Computed values

Formula	Space group	System	Method	Volume per atom [A^3/atom]	lab value
LaScO3	P3m1	at 4 GPa	MACE-MPA-0 (machine-learned potential)	13.8	LaScO3 (Pnma) at ambient pressure: volume 13.31 Å³/atom (diffraction)
Cd3SeTe2	Imm2	-	PBEsol	32.2	-
L12 Pd3Sn	Pm-3m	-	PET-OMAD-S (machine-learned potential)	15.7	volume 15.61 Å³/atom (diffraction)
γ-trigermanium tetranitride	Fd-3m	-	revTPSS	10.2	-
As4O3S3	C2	-	PBE+D3(BJ)	20.1	-
Co1 Ir2 Ru3	P-3m1	+1.5% [0001] uniaxial strain	PBEsol	13.3	-
paraelectric SbSI	Pnma	-	r²SCAN+rVV10	30.1	volume 29.73 Å³/atom (diffraction)
CoVRhO4	Imma	-	PBE+U	11.2	-
Cd1 Te2 Zn1	P3m1	-	LDA	29.6	-
F6 Sn1 Tl2	P-3m1	-	PBEsol	16.7	-
B8 Cr1 Fe1	C2/m	-	PBEsol	7.2	-
C4 Mo1 Nb1 Ta2	C2/m	(100) in-plane biaxial strain of +1.5%	PBEsol	11.0	-